ErBi2O4Br (P4/mmm): calculated and measured properties

Volume. Measurements give 17.02 Å³/atom (diffraction). Calculations give 17.19 Å³/atom with r2SCAN meta-GGA, 16.93 Å³/atom with r2SCAN+rVV10 and 17.74 Å³/atom with DFT (PBE).